CaSrZr2O6 in Amm2; PBE; calculated band gap 3.63 eV
ZrHfO4 in Cmmm, +1.5% (001) biaxial strain; PBE; min. optical phonon freq. at Γ (imag. as negative) 106.5 cm-1; average high-frequency dielectric constant 4.847; directionally averaged long-wavelength refractive index 2.202
TeSeO6 in P6/mmm; LDA; cell volume per atom 13.3 Å³/atom
AlIn2BN4 in Cm; PBEsol; crystallographic density Dx 5.873 g/cm3; average nearest-neighbor distance 1.791 Å; a-axis length 11.40 Å; b lattice parameter 3.173 Å; cell length c 5.611 Å; β (conventional cell) 115.6 deg
ZnMg5O6 in R3; SevenNet-l3i5 (machine-learned potential); min. optical phonon freq. at Γ (imag. as negative) 142.8 cm-1
fcc Au; LDA; elastic constant C44 37.23 GPa; νH 0.438; polycrystalline longitudinal sound velocity 3.400 km/s; transverse sound velocity vt of the polycrystalline aggregate 1.130 km/s; Debye temperature from elastic constants 149.9 K [experiment: C44 = 42 GPa (cubic, single crystal, 296.5 K), Poisson's ratio = 0.42 (fcc), longitudinal speed of sound = 3240 m/s (293 K, hard-drawn), transverse speed of sound = 1.2 km/s (polycrystal, 295 K), Debye temperature = 162 K (0 K, from elastic constants)]
SnGe2SiO8 in Cmmm; rigid-ion Morse (force field); K0 265 GPa
4H-SiC, uniaxial strain ∥ [11-20]: -2%; MACE-MPA-0 (machine-learned potential); cell volume per atom 10.4 Å³/atom [experiment: unstrained SiC (R3m): volume = 10.33 Å³/atom (diffraction)]
Cr9FeB6 in I4/m; PBE; magnetic moment per atom 0.08 Bohr magnetons per atom
Ni6BC2 in P-62m; PBEsol; formation energy 0.10 eV/atom
zincblende SnGe; PET-MAD-S 1.6 (machine-learned potential) (remark: without LO-TO splitting); top zone-centre optical mode 227 cm-1
AlGaTi2 in P4/mmm, biaxially strained by +2.25% in the (001) plane, cell otherwise fixed; LDA; min. optical phonon freq. at Γ (imag. as negative) 149.6 cm-1
Ge2SbGaTe5 in P3m1, +0.8% biaxial strain in the (0001) plane; rev-vdW-DF2; εzz (z normal to the (0001) plane) -0.924 %
beta-Si3N4, P63 before optimization; PBEsol; average high-frequency dielectric constant 4.329 [experiment: electronic permittivity = 4]
CaCsIBr2 in P4/mmm; PBEsol; calculated band gap 4.04 eV
Sb2GaPAs2 in Immm, at 2 GPa; r2SCAN; calculated band gap 0.00 eV
cubic Na2S, -0.8% (001) biaxial strain; LDA (remark: without LO-TO splitting); top zone-centre optical mode 226 cm-1
AlLuLa2O6 in P4/mmm; PBEsol; formation energy -3.25 eV/atom
V4SSe7 in P3m1, cell parameters taken from Nb4SSe7; PBE+D3(BJ); average nearest-neighbor distance 2.497 Å; mean distance between the vanadium site and the 6 closest atoms 2.504 Å
Ga in I-43d, uniaxial strain ∥ [110]: +1.5%; PBE; crystallographic density Dx 6.086 g/cm3; average nearest-neighbor distance 2.835 Å; distance from gallium to the closest atom in its first coordination shell 2.832 Å; first-shell Ga bond distance (max.) 2.891 Å; average strain perpendicular to the loading direction -0.491 % [experiment: unstrained Ga (orthorhombic, Cmce): density = 5.904 g/cm³ (302.8 K, solid)]
Ni2Co5SiGe3 in P-6m2, under 12 GPa pressure; PBEsol; magnetic moment per atom 0.15 Bohr magnetons per atom
Ti2TaN3 in R32; rSCAN; formation energy -1.52 eV/atom
HfZn2SiO6 in P21/c; SevenNet-0 (machine-learned potential); min. optical phonon freq. at Γ (imag. as negative) 50.80 cm-1
SnSc2PbO6 in R32; MACE-MPA-0 (machine-learned potential); cell volume per atom 13.5 Å³/atom
CsCl-type CsH in Pm-3m, +1.5% shear strain between [110] and [001]; PBE; low-frequency dielectric constant 18.1
SnSi3Ge4 in Pmm2, +2% biaxial strain in the (001) plane; PBE; energy relative to the unstrained structure 6.856 meV per atom; average in-plane stress (tensile positive) 2.285 GPa
LuY2LaO6 in Pm, applied [001]–[010] shear of +6.75%; PBE; calculated band gap 4.01 eV
zincblende FeN, under 12 GPa pressure; MACE-MPA-0 (machine-learned potential); cell volume per atom 8.7 Å³/atom [experiment: FeN (F-43m) at ambient pressure: volume = 9.99 Å³/atom (diffraction)]
HfF2I2 in Cmmm, uniaxial strain ∥ [100]: +1.6%; HSE06@PBE; calculated band gap 2.82 eV
CsI in Fm-3m; HSE06@PBE; calculated lowest direct band-gap energy E_dir 4.932 eV [experiment: CsI (Pm-3m): band gap = 6.14 eV (at 9 K, by three-photon spectroscopy, on a single crystal)]
Ba2OTe in R-3m; PBEsol; electron band mass 0.41 m_0
TiO2(B) in C2/m, uniaxial strain ∥ [010]: +2.4%; GFN1-xTB (tight binding) (remark: doubtful); hole effective mass (harmonic mean over directions) 4.211 m_0 [experiment: unstrained TiO2 (anatase, I41/amd): hole mass = 0.8 m_e]